Computed values

Al2Ga3Sc (space group No. 65) was studied in r2SCAN, where its volume equals 16.8 A^3/atom.
Within r2SCAN, Ca2Cu3AgAl4 (space group P-4m2) is found to have a volume of 18.4 A^3/atom.
Within r2SCAN, Hf5Ge3B (space group No. 193) is found to have a volume of 17.2 A^3/atom.
Pt9MnCr2 (space group No. 123) was studied in r2SCAN, where its volume equals 14.9 A^3/atom.
Within r2SCAN, YbPS4 (space group No. 142) is found to have a volume of 22.8 A^3/atom. Experiment gives it a volume of 22.49 Å³/atom (diffraction).
PtAcKO3 (space group No. 12) was studied in r2SCAN, where its volume equals 17.0 A^3/atom.
calcium hexafluorophosphate (Ca(PF6)2) (space group No. 115) was studied in r2SCAN+rVV10, where its volume equals 12.7 A^3/atom.
Within r2SCAN, Bi7O6F9 (space group No. 39) is found to have a volume of 15.7 A^3/atom.
PdCuRbF5 (space group No. 74) was studied in r2SCAN+U, where its volume equals 15.5 A^3/atom. In the lab, PdCuRbF5 (Pnma) shows a volume of 16.70 Å³/atom (diffraction).
Within r2SCAN+rVV10, Bi2Tl6Cs (space group No. 123) is found to have a volume of 34.5 A^3/atom.
SnPd4Ba2As3 (space group No. 115) was studied in r2SCAN, where its volume equals 21.9 A^3/atom.
BiY6Se3S2 (space group No. 12) was studied in r2SCAN, where its volume equals 24.3 A^3/atom.